Simulation summary

When silver thioarsenite (space group R3c, No. 161) is calculated with r²SCAN+rVV10, the V/N is 20.9 Å³ per atom. Measurements on it find a volume of 20.85 Å³/atom (63 K, diffraction).
We ran r²SCAN+rVV10 on ThZnTeO6 (space group P312, No. 149) and found that its V/N is 13.1 Å³ per atom.